Simulation summary

* Hg$_6$SeTe$_5$ in P3m1, neutral $\mathrm{Se_{i}}$, 36-atom cell: DFT (PBEsol) theoretical energy of the lowest unoccupied state relative to the highest occupied state 0.000 eV
* rutile HfO2 in P42/mnm, (001) surface, 8.0 Å film: RPBE electron affinity 1.87 eV [measured: HfO2 (phase not stated): electron affinity 2.7 eV]
* Pb$_3$SeTe$_2$ in I4/mmm, (110) slab, 6.3 Å film: PBE+rVV10L valence band maximum below the vacuum level 4.35 eV
* zinc-blende ZnSe in F-43m, In substituting for Zn, 1 in 16: DFT-LDA (remark: doubtful) M$_{tot}$ per cell 0.907 μB
* alpha-GeSe, 2D form, 2 layers: WC valence band maximum below the vacuum level 4.60 eV [measured: GeSe (orthorhombic (GeS-type, Pnma)): ionisation energy 5.47 eV (photoemission)]
* L10 AgPd: PW91 mean density of states in a window of roughly ±0.4 eV centred on E$_F$ 0.565 states/eV per atom, highest phonon frequency at q = 0 for the cell used in the calculation 184.9 cm⁻¹
* TiTaGe2Si2 in F222: PET-OMat-S (machine-learned potential) ΔH$_f$ -0.40 eV per atom
* AlB$_3$N$_2$P$_2$ in Cm, (010) slab, 7.6 Å film: HSE06@PBE valence band maximum below the vacuum level 5.30 eV
* Pt5NiGe3Si in Amm2, (010) surface, 6.9 Å film: DFT (PBEsol) average nearest-neighbor distance 2.400 Å, film thickness measured between the outermost atomic centers 5.187 Å, minimum distance between any two atoms 2.237 Å
* vacancy-ordered double perovskite Rb$_2$PdCl$_6$ in Fm$\bar{3}$m: DFT (PBEsol) (remark: doubtful) mean high-frequency relative permittivity 3.798, long-wavelength index of refraction (isotropic average) 1.949
* tetradymite-type Sb$_2$SeTe$_2$, 2D form, 2 layers: PBEsol+D3 electron affinity 4.24 eV
* Cu2Zn in I4/mmm, (100) surface, 6.6 Å film: DFT (PBEsol) workfunction 4.29 eV